| Crystal | Symmetry | Case | expt. | Method | Remark | V/N [Å3/atom] |
|---|---|---|---|---|---|---|
| Ti₂RuIr | Fm-3m | - | - | r2SCAN | - | 14.6 |
| LuNbCo₄ | F-43m | - | - | r2SCAN | doubtful: the cells may be in different spin or electronic states, so their differences needn't come from the stated change | 13.1 |
| FeRuAlP | Pmm2 | superlattice, 1/1 stacking | - | PBEsol | - | 12.8 |
| VAu₂ | C2/m | - | VAu2 (Cmcm): volume 15.93 Å³/atom (diffraction) | PET-OMAD-S (machine-learned potential) | - | 15.5 |
| MgSnO3 | Cmcm | - | - | MS0 | - | 10.8 |
| RhAuCd4 | P4/mmm | - | - | PBEsol | - | 21.5 |
| AgCuAuI₄ | I-4 | - | - | r2SCAN | - | 33.5 |
| Pt6AgAu | P4/mmm | 1 + 1 superlattice | - | LAK | - | 16.7 |
| Cr₄Mn₆AlIn | P4/mmm | superlattice, 1/1 stacking | - | MACE-MPA-0 (machine-learned potential) | - | 12.6 |
| AlGaN₂ | P3m1 | superlattice, 3/3 stacking | - | PBEsol | - | 10.9 |
| Mg3ZnS2Te2 | Pmm2 | - | - | r2SCAN+D4 | - | 26.5 |
| TiPd2Al | P63/mmc | - | - | r2SCAN | - | 15.8 |
| HfTe₂ | P6₃mc | - | - | MACE-MPA-0 (machine-learned potential) | - | 33.9 |
| MoCo₄Pt | F-43m | - | - | EAM (force field) | - | 12.6 |
| TiNiPt₂AlGa | Pmm2 | superlattice, 1/1 stacking | - | r2SCAN | - | 14.2 |
| tetragonal BaTiO₃ | P4mm | - | volume 12.81 Å³/atom (298 K, diffraction) | mBEEF | - | 13.1 |